DFT results

orthorhombic ZnCd2Te3 (Cmc21) was studied in DFT (PBE), where its direction-averaged hole mass mh (harmonic mean) equals 0.177 mₑ.
Within DFT (PBE), tetragonal Zr2HfSiO8 (I-4) (in the HfZr2TiO8 lattice) is found to have a calculated band gap Eg of 4.01 eV.
Within DFT (LDA), monoclinic CdCoSb2S2 (Pm) is found to have a lowest q = 0 optical phonon frequency ν_opt (minus sign if imaginary) of 67.59 1/cm.
Within SevenNet-l3i5 (machine-learned potential), rhombohedral ZrAl2BaO6 (R32) is found to have a V/N of 11.1 Å³ per atom.
Within MACE-MPA-0 (machine-learned potential), monoclinic Sn8Ag5Au3 (Pm) (remark: without LO-TO splitting) is found to have an ω_max(Γ) of 161 1/cm.
Within DFT (PBEsol), trigonal Zn2MgO3 (P3m1) ((0001) in-plane biaxial strain of +2.4%) is found to have a V/N of 12.1 Å³ per atom.
tetragonal K4HBr3 (P4/mmm) was studied in DFT (PBEsol), where its C33 equals 35.50 GPa and its C44 equals 5.45 GPa.
Within LAK, AgInPCl (P3m1) (+4.5% biaxial strain in the (10-10) plane) is found to have a calculated band gap Eg of 1.36 eV.
rhombohedral barium titanate ((10-10) in-plane biaxial strain of +0.8%) was studied in CHGNet 0.3.0+D3(BJ) (machine-learned potential) (remark: without LO-TO splitting), where its ω_max(Γ) equals 503 1/cm. In experiments on unstrained BaTiO3 (R3m), the highest zone-centre phonon is 522 cm⁻¹ (single crystal, Raman scattering).
monoclinic Al5GaP3Sb3 (Cm) was studied in DFT (LDA) (remark: without LO-TO splitting), where its ω_max(Γ) equals 422 1/cm.
Within rev-vdW-DF2+U, hexagonal cesium copper trichloride (P63/mmc) is found to have a DOS near EF (about ±0.2 eV) of 0.689 states/eV per atom, a spin polarization P close to the Fermi level of -99.83 % and a largest atomic spin magnetic moment of 0.477 μB. In the lab, CsCuCl3 (P6122) shows an ordered moment of 0.58 μB (for Cu, at 4.2 K, by neutron diffraction, on a single crystal).
Within DFT (r2SCAN), AlGaB2N4 (Amm2) (+2% uniaxial strain along [001], other dimensions held) is found to have a direction-averaged hole mass mh (harmonic mean) of 0.614 mₑ, a strain-induced change in total energy of 5.245 meV per atom and a longitudinal stress in uniaxial tension (+) or compression (−) of 10.46 GPa.